Relaxed structures from a DFT study of K on Al's site in AlF3 (R-3c)

They can include metastable forms and reference structures, such as a clean host or a free molecule. Learned potentials proposed many of the starting structures, and made any amorphous part.

A periodic cell (15 Al, 48 F and 1 K atoms, charge -1, net moment 1 μB), relaxed in HSE06 with forces of up to 0.13 eV/Å left:
64
Lattice="-4.884 -8.4593 0 -9.768 0 0 -4.884 -2.8198 -8.323" pbc="T T T"
K -5.049 -2.837 -8.195
F -6.821 -5.566 -7.412
F -16.056 -8.069 -7.278
F -11.112 -8.144 -7.346
F -13.582 -7.441 -7.272
F -8.826 -4.017 -7.269
F -11.199 -3.234 -7.326
F -14.252 -9.925 -7.223
F -8.694 -7.154 -7.209
F -11.63 -5.75 -7.23
F -8.902 -9.566 -7.102
F -13.62 -4.415 -7.084
F -6.878 -2.764 -6.736
Al -14.634 -8.459 -6.261
Al -9.678 -8.371 -6.226
Al -7.418 -4.433 -6.231
Al -12.187 -4.309 -6.22
F -14.991 -7.032 -5.251
F -5.905 -4.586 -5.299
F -12.628 -2.787 -5.292
F -15.673 -9.455 -5.215
F -10.764 -9.512 -5.232
F -13.206 -8.835 -5.213
F -10.264 -7.027 -5.188
F -8.352 -5.425 -5.175
F -10.718 -4.558 -5.196
F -7.835 -2.884 -5.129
F -8.343 -8.639 -4.992
F -13.08 -5.337 -4.973
Al -17.077 -9.87 -4.177
Al -14.64 -5.664 -4.16
Al -12.151 -9.75 -4.112
Al -9.824 -5.673 -4.113
F -6.466 -5.953 -3.383
F -11.142 -2.63 -3.372
F -11.644 -8.323 -3.258
F -9.264 -4.266 -3.153
F -6.287 -2.42 -3.154
F -8.701 -1.776 -3.155
F -6.898 -8.494 -3.055
F -8.839 -6.765 -3.09
F -13.681 -6.73 -3.068
F -11.239 -5.911 -3.07
F -4.554 -4.242 -3.134
F -3.827 -1.821 -3.138
Al -7.333 -6.983 -2.123
Al -9.799 -2.88 -2.13
Al -4.871 -2.823 -2.1
Al -12.2 -7.069 -2.043
F -5.895 -6.876 -1.271
F -10.579 -1.663 -1.291
F -12.895 -8.345 -1.201
F -10.662 -7.318 -1.051
F -7.878 -5.538 -1.116
F -10.783 -4.079 -1.134
F -5.924 -3.846 -1.093
F -3.442 -3.213 -1.094
F -5.238 -1.382 -1.101
F -12.678 -5.694 -0.981
F -8.376 -3.133 -1.018
F -8.254 -8.081 -0.941
Al -12.194 -4.256 -0.045
Al -7.309 -4.227 -0.018
Al -4.886 -0.005 -0.011

A periodic cell (16 Al and 48 F atoms), relaxed in HSE06:
64
Lattice="-4.884 -8.4593 0 -9.768 0 0 -4.884 -2.8198 -8.323" pbc="T T T"
Al -12.205 -7.045 -8.277
Al -7.323 -7.039 -8.279
Al -9.769 -2.814 -8.279
Al -4.883 -2.813 -8.275
F -11.18 -8.108 -7.251
F -14.253 -9.867 -7.237
F -9.348 -9.861 -7.236
F -16.07 -8.09 -7.24
F -13.623 -7.407 -7.238
F -8.74 -7.393 -7.226
F -11.798 -5.643 -7.223
F -6.916 -5.624 -7.246
F -13.636 -3.881 -7.238
F -8.753 -3.866 -7.228
F -11.199 -3.171 -7.249
F -6.315 -3.157 -7.237
Al -14.651 -8.453 -6.198
Al -9.768 -8.452 -6.198
Al -12.209 -4.222 -6.198
Al -7.322 -4.222 -6.196
F -15.676 -9.501 -5.161
F -10.79 -9.513 -5.167
F -13.232 -8.814 -5.156
F -15.048 -7.041 -5.16
F -10.189 -7.039 -5.161
F -8.337 -5.292 -5.16
F -10.775 -4.563 -5.158
F -5.893 -4.576 -5.164
F -12.619 -2.804 -5.167
F -8.356 -8.802 -5.144
F -13.219 -5.271 -5.146
F -7.728 -2.821 -5.147
Al -9.766 -5.632 -4.117
Al -4.882 -5.634 -4.117
Al -7.326 -1.401 -4.115
Al -2.439 -1.402 -4.116
F -6.916 -8.461 -3.066
F -11.798 -8.441 -3.085
F -13.636 -6.689 -3.071
F -8.757 -6.701 -3.075
F -11.192 -5.975 -3.072
F -6.318 -5.991 -3.087
F -9.347 -4.227 -3.071
F -4.488 -4.228 -3.075
F -11.18 -2.471 -3.091
F -6.301 -2.448 -3.079
F -8.743 -1.755 -3.069
F -3.855 -1.767 -3.075
Al -12.21 -7.041 -2.034
Al -7.324 -7.046 -2.034
Al -9.765 -2.811 -2.035
Al -4.882 -2.813 -2.037
F -13.223 -8.111 -0.998
F -8.336 -8.093 -0.98
F -10.781 -7.397 -1.002
F -5.89 -7.385 -0.997
F -12.613 -5.64 -0.983
F -7.731 -5.627 -1.006
F -10.789 -3.87 -1.004
F -5.908 -3.859 -0.999
F -8.349 -3.162 -0.979
F -3.464 -3.177 -0.996
F -10.186 -1.397 -1
F -5.275 -1.401 -1

A periodic cell (15 Al, 48 F and 1 K atoms, charge +4), relaxed in DD-RSH-CAM with forces of up to 0.23 eV/Å left:
64
Lattice="-4.884 -8.4593 0 -9.768 0 0 -4.884 -2.8198 -8.323" pbc="T T T"
Al -12.301 -7.031 -8.32
Al -9.793 -2.913 -8.283
K -17.542 -9.986 -7.36
F -7.014 -5.537 -7.36
F -14.643 -9.934 -7.277
F -11.134 -7.982 -7.312
F -16.042 -7.906 -7.288
F -13.604 -7.612 -7.31
F -11.214 -3.473 -7.264
F -8.727 -7.599 -7.22
F -14.12 -4.15 -7.211
F -8.633 -3.754 -7.218
F -12.087 -5.675 -7.131
F -5.226 -3.182 -6.951
Al -14.685 -8.473 -6.227
Al -9.922 -8.196 -6.079
Al -7.438 -4.416 -6.104
Al -12.054 -4.383 -5.982
F -10.885 -9.447 -5.379
F -13.349 -9.071 -5.253
F -12.54 -2.852 -5.25
F -15.901 -9.347 -5.22
F -8.405 -5.473 -5.196
F -5.992 -4.815 -5.2
F -7.509 -2.925 -5.245
F -8.569 -8.902 -5.148
F -14.869 -7.095 -5.148
F -10.389 -6.896 -5.132
F -10.637 -4.487 -5.071
F -13.212 -5.208 -4.993
Al -7.308 -1.449 -4.228
Al -4.93 -5.716 -4.08
Al -9.75 -5.628 -4.104
Al -2.481 -1.409 -4.078
F -11.899 -8.376 -3.28
F -8.906 -6.805 -3.154
F -11.03 -2.356 -3.157
F -6.201 -2.294 -3.17
F -8.628 -1.956 -3.157
F -6.327 -6.226 -3.068
F -11.15 -5.828 -3.086
F -9.196 -4.354 -3.08
F -3.767 -1.992 -3.094
F -7.096 -8.513 -2.952
F -13.633 -6.691 -2.982
F -4.723 -4.322 -3.045
Al -12.091 -6.958 -2.272
Al -9.692 -2.972 -2.218
Al -7.558 -7.02 -2.134
Al -4.938 -2.859 -2.07
F -9.727 -0.762 -1.362
F -7.715 -5.581 -1.133
F -10.876 -3.667 -1.121
F -8.47 -0.42 -1.118
F -11.089 -7.683 -1.04
F -12.483 -5.71 -1.024
F -6.098 -3.689 -1.015
F -3.609 -3.368 -0.997
F -5.121 -1.43 -1.031
F -8.455 -7.935 -0.946
F -8.524 -3.138 -0.939
F -5.074 -6.617 -0.683
F -6.155 -7.373 -0.537
Al -2.429 -4.172 -0.042

A periodic cell (15 Al, 48 F and 1 K atoms, charge +1, net moment 3 μB), relaxed in DD-RSH-CAM with forces of up to 0.12 eV/Å left:
64
Lattice="-4.884 -8.4593 0 -9.768 0 0 -4.884 -2.8198 -8.323" pbc="T T T"
K -9.761 -10.332 -7.826
F -17.108 -9.98 -7.382
F -11.208 -3.398 -7.402
F -14.483 -9.911 -7.297
F -11.032 -8.073 -7.33
F -15.97 -7.89 -7.329
F -13.515 -7.634 -7.274
F -7.129 -5.624 -7.342
F -8.699 -7.641 -7.214
F -11.888 -5.793 -7.193
F -8.864 -3.853 -7.185
F -13.591 -3.962 -7.148
F -6.597 -3.129 -7.136
Al -14.684 -8.49 -6.255
Al -12.241 -4.329 -6.227
Al -7.397 -4.231 -6.209
Al -9.881 -8.226 -6.042
F -10.95 -9.417 -5.33
F -8.607 -9.114 -5.321
F -5.949 -4.716 -5.276
F -10.775 -4.631 -5.256
F -15.837 -9.356 -5.232
F -13.382 -9.027 -5.19
F -14.881 -7.08 -5.211
F -8.38 -5.313 -5.205
F -12.423 -2.888 -5.165
F -10.198 -6.968 -5.021
F -13.21 -5.262 -5.046
F -7.747 -2.923 -4.981
Al -4.937 -5.662 -4.18
Al -7.378 -1.423 -4.162
Al -2.501 -1.447 -4.201
Al -9.744 -5.502 -4.149
F -7.386 -8.401 -3.355
F -11.883 -8.319 -3.315
F -6.38 -6.084 -3.27
F -9.383 -4.092 -3.21
F -11.161 -5.802 -3.12
F -4.711 -4.273 -3.109
F -6.245 -2.265 -3.13
F -11.08 -2.178 -3.056
F -3.79 -1.995 -3.14
F -13.626 -6.624 -3.007
F -8.821 -6.478 -3.022
F -8.673 -1.718 -2.921
Al -7.376 -7.077 -2.168
Al -12.089 -6.924 -2.249
Al -9.766 -2.845 -2.119
Al -4.925 -2.846 -2.099
F -5.959 -7.725 -1.525
F -12.995 -8.497 -1.16
F -10.87 -7.558 -1.166
F -10.918 -3.752 -1.142
F -6.059 -3.723 -1.063
F -5.122 -1.427 -1.086
F -8.42 -7.993 -1.022
F -12.521 -5.729 -0.998
F -7.531 -5.671 -1.046
F -3.612 -3.399 -1.034
F -8.524 -3.266 -0.954
F -10.218 -1.382 -0.806
Al -7.35 -4.262 -0.009
Al -2.468 -4.218 -0.01
Al -4.88 -0.057 -0.007

A periodic cell (15 Al, 48 F and 1 K atoms, charge -1, net moment 1 μB), relaxed in DD-RSH-CAM with forces of up to 0.12 eV/Å left:
64
Lattice="-4.884 -8.4593 0 -9.768 0 0 -4.884 -2.8198 -8.323" pbc="T T T"
F -11.064 -8.065 -7.373
F -6.973 -5.508 -7.385
F -11.148 -3.343 -7.359
F -15.991 -7.925 -7.26
F -13.519 -7.576 -7.27
F -14.422 -9.899 -7.242
F -8.639 -7.277 -7.164
F -11.763 -5.774 -7.167
F -8.743 -3.828 -7.189
F -9.047 -9.638 -7.048
F -13.604 -4.311 -7.014
F -6.744 -2.579 -6.969
Al -14.646 -8.453 -6.248
Al -9.716 -8.392 -6.201
Al -12.172 -4.297 -6.19
Al -7.438 -4.379 -6.135
F -10.871 -9.461 -5.275
F -5.905 -4.648 -5.335
F -12.505 -2.758 -5.314
F -15.781 -9.299 -5.217
F -13.321 -9.017 -5.219
F -14.815 -7.013 -5.247
F -10.201 -7.03 -5.181
F -8.392 -5.375 -5.153
F -10.741 -4.619 -5.188
F -7.627 -2.925 -5.108
F -8.454 -8.754 -4.95
F -13.113 -5.2 -4.911
Al -12.199 -1.415 -4.171
Al -12.193 -9.831 -4.137
Al -14.632 -5.654 -4.147
Al -9.821 -5.68 -4.117
F -11.795 -8.316 -3.37
F -6.438 -6.06 -3.439
F -11.059 -2.549 -3.423
F -8.813 -6.712 -3.097
F -11.203 -5.97 -3.093
F -9.351 -4.295 -3.13
F -4.729 -4.258 -3.092
F -6.201 -2.273 -3.116
F -3.735 -1.984 -3.119
F -8.645 -1.88 -3.096
F -7.021 -8.513 -3.035
F -13.644 -6.627 -3.03
Al -12.161 -7.077 -2.095
Al -7.346 -6.976 -2.143
Al -9.819 -2.904 -2.14
Al -4.873 -2.823 -2.078
F -12.808 -8.352 -1.268
F -5.916 -6.944 -1.317
F -10.595 -1.694 -1.323
F -7.771 -5.502 -1.161
F -10.872 -4.023 -1.153
F -10.639 -7.414 -1.136
F -6.011 -3.69 -1.057
F -3.531 -3.356 -1.061
F -5.048 -1.383 -1.071
F -8.484 -3.206 -0.956
F -8.268 -7.97 -0.906
F -12.55 -5.76 -0.931
Al -9.761 -8.446 -0.014
Al -12.208 -4.265 -0.021
Al -7.327 -4.221 -0.006
K -9.784 -0.053 -0.044
